Computed values

rhombohedral EuBrF (europium(II) fluoride bromide) [No. 166]; r²SCAN; D$_{calc}$: 5.30 g/cc; formation energy with respect to competing phases: 123 meV/atom; E$_{coh}$ per atom: 4.62 eV/atom
monoclinic V$_{2}$O$_{5}$ (divanadium pentoxide) [No. 12]; r2SCAN+rVV10; computed band gap: 2.32 eV [expt.: V2O5 (orthorhombic layered (Pmmn)): optical gap = 2.3 eV (single crystal, 300 K, transmission EELS)]
RbSn2Ta3O10 [Amm2]; r²SCAN; K$_{0}$: 92 GPa
wurtzite zinc monosulfide [No. 186]; G0W0@r2SCAN; computed difference between the direct and fundamental G0W0 band gaps without excitonic effects: 0.00 eV
Li2FeTeO6 [P1]; r2SCAN+U; magnetization M: 0.20 Bohr magnetons per atom
trigonal MnO$_{2}$ (manganese(IV) oxide) [No. 147]; r2SCAN+U; D$_{calc}$: 4.93 g/cc [expt.: MnO2 (phase not stated): density = 5.08 g/cm³]
monoclinic Ga$_{2}$TeSe$_{2}$ [No. 9], NSP calculation; PBE; D$_{calc}$: 5.03 g/cc; E$_{coh}$ per atom: 3.06 eV/atom
trigonal SbTeI (antimony telluride iodide) [No. 156]; r2SCAN+rVV10 (remark: without LO-TO splitting); highest-frequency Γ mode without LO–TO splitting: 181 cm⁻¹
monoclinic HgAuSF [No. 14]; r2SCAN+D4; D$_{calc}$: 9.05 g/cc
tetragonal Sc$_{2}$Pd$_{2}$In [No. 127], temperature: 1200; PET-MAD, by classical dynamics; average coefficient of linear thermal expansion between 300 K and 1200 K from MD simulations using a universal machine-learning potential: 16.3 ppm/K
tetragonal Mg$_{3}$Zr$_{4}$In$_{13}$ [No. 83]; r²SCAN; magnetization M: 0.00 Bohr magnetons per atom
rhombohedral Ba$_{2}$BiSbO$_{6}$; r²SCAN; D$_{calc}$: 7.41 g/cc; formation energy with respect to competing phases: -50 meV/atom; E$_{coh}$ per atom: 4.83 eV/atom
PdTeS [P-1]; r2SCAN+rVV10; computed lowest direct bandgap: 0.76 eV
trigonal Li$_{3}$ZrN$_{2}$ [No. 164]; r²SCAN; magnetization M: 0.00 Bohr magnetons per atom
ScV2B6 [R-3m]; r²SCAN; enthalpy of formation: -0.82 eV/atom
orthorhombic CrUS$_{3}$ [No. 62]; r²SCAN; atomic volume: 19.8 Å³ per atom [expt.: volume = 19.32 Å³/atom (diffraction)]